First-principles data

SbOBr3 (C2/m, No. 12) by rVV10 => average DOS within approximately ±0.2 eV of the Fermi level 0.246 states/eV per atom
ordered Ba0.5Sr0.5HfO3 (P4/mmm, No. 123), -1% uniaxial strain along [110] by GLLB-SC => average electron effective mass 0.55 mₑ
titanium molybdenum vanadium telluride TiMo2VTe8 (Pm, No. 6), -3.6% biaxial strain in the (001) plane, other dimensions held by PBE+D3(BJ) (remark: doubtful) => E(ε) − E(0) 34.62 meV per atom
indium lead selenide In3Pb2Se2 (R-3m, No. 166) by DFT (PBE) => V/N 29.1 Å3/atom
In3O4Br (P4/mmm, No. 123) by DFT (PBE) (remark: doubtful) => average DOS within approximately ±0.2 eV of the Fermi level 0.025 states/eV per atom
Ti3Mn3InSb (Amm2), +2.4% biaxial strain in the (001) plane, other dimensions held by PET-OMat-S (machine-learned potential) => E(ε) − E(0) 11.98 meV per atom, direction-averaged in-plane stress σip (positive for tension) 4.701 GPa
calcium gallium selenide CaGa2Se4 (I-4, No. 82) by PBE+D3 => average electron effective mass 0.24 mₑ
hafnium platinum selenide HfPtSe4 (P2/m, No. 10), +0.5% biaxial strain in the (100) plane by r²SCAN+D3(BJ) => V/N 23.6 Å3/atom
lead fluoride PbF2, ultrathin sheet by DFT (PBE) => mean 2D Young's modulus 30.04 N/m
titanium gallium chloride TiGaCl6 (R3, No. 146) by PBE0 => calculated band gap Eg 2.88 eV
TiMo2Al (Fm-3m) by DFT-LDA => calculated band gap Eg 0.00 eV
Ni2Au3Al3 intermetallic (P4mm, No. 99) by r2SCAN meta-GGA => formation energy per atom -0.29 eV per atom
AgCu2Al intermetallic (R3m, No. 160) by DFT-LDA (remark: doubtful: it includes the strain energy of another functional's geometry) => formation energy per atom -0.09 eV per atom
SmNi4As12 (Im-3) by DFT (PBE) => lattice parameter a 8.502 Å
β-Si3N4, -1.2% biaxial strain in the (0001) plane by HSE06 hybrid DFT => calculated band gap Eg 5.55 eV; vs measured: unstrained Si3N4 (amorphous): band gap = 5.0 eV (approximate value)
D022 TaNi3 (I4/mmm) by DFT (PBEsol) => density 12.46 g/cc, mean NN distance 2.537 Å, lattice parameter a 3.588 Å, unit cell dimension c 7.394 Å, mean distance between the nickel site and the 12 closest atoms 2.563 Å; vs measured: a = 3.627, c = 7.455 Å (diffraction)